ordered Sc3Ga0.5Al0.5C [#123] | DFT-PBEsol | mean atomic volume: 17.6 A^3/atom
lanthanum titanium trioxide (LaTiO3) [#156] | DFT-PBEsol | mean atomic volume: 12.9 A^3/atom; vs experiment: LaTiO3 (Pm-3m): volume 12.05 Å³/atom (diffraction)
LiAgGeS3 [#4], (001) in-plane biaxial strain of -1% | PET-OMat-S (machine-learned potential) | mean atomic volume: 21.6 A^3/atom
MnMoSi2 [#4] | DFT-PBE | mean atomic volume: 13.3 A^3/atom
ordered Mg0.2Zn0.8O [#160], (0001) in-plane biaxial strain of -0.5% | rigid-ion Morse (force field) | mean atomic volume: 11.7 A^3/atom
α-platinum dioxide [#186], -3% axial strain in the [1-100] direction | PET-OMat-S+D3(BJ) (machine-learned potential) | mean atomic volume: 11.8 A^3/atom
MgZn3O4 [Pmm2], +1.6% uniaxial strain along [100] | DFT-PBE | mean atomic volume: 12.3 A^3/atom
ordered Zr0.2Ti0.8N [#166], (10-10) in-plane biaxial strain of +1.6% | LAK | mean atomic volume: 10.5 A^3/atom
cuprous oxide (Cu2O) [#224] | r2SCAN+D4 | mean atomic volume: 12.7 A^3/atom; vs experiment: volume 12.96 Å³/atom (diffraction)
ordered Hg0.5Cd0.5Se [#156] | DFT-PBE | mean atomic volume: 30.4 A^3/atom
yttrium orthoaluminate (YAlO3) [#155], -1% axial strain in the [0001] direction | SCAN | mean atomic volume: 11.3 A^3/atom; vs experiment: unstrained YAlO3 (P63/mmc): volume 12.34 Å³/atom (diffraction)
PdSe [P42/m] | PET-OMAD-S (machine-learned potential) | mean atomic volume: 19.5 A^3/atom; vs experiment: PdSe (P42/mbc): volume 19.50 Å³/atom (153 K, diffraction)
Hf2SiNb2N5 [#71] | SevenNet-0 (machine-learned potential) | mean atomic volume: 10.7 A^3/atom
half-Heusler TiPtGe, +1.6% axial strain in the [001] direction | DFT-PBE | mean atomic volume: 18.0 A^3/atom
NbVWO8 [Cm] | PET-MAD-S 1.6 (machine-learned potential) | mean atomic volume: 13.4 A^3/atom
PdAu4Cu3Sn4 [#12], -2.4% axial strain in the [001] direction | DFT (r2SCAN) | mean atomic volume: 18.1 A^3/atom